{"formula": "Ti3VMo", "sg": "P21/m", "case": "(10-2) surface", "xc": "DFT (r2SCAN)", "work function [eV]": 3.75}
{"formula": "tetragonal Sr2ZnMoO6", "xc": "an optimally tuned hybrid with spin-orbit coupling", "calculated bandgap energy [eV]": 3.96, "expt.": "band gap 2.7 eV (powder, diffuse reflectance)"}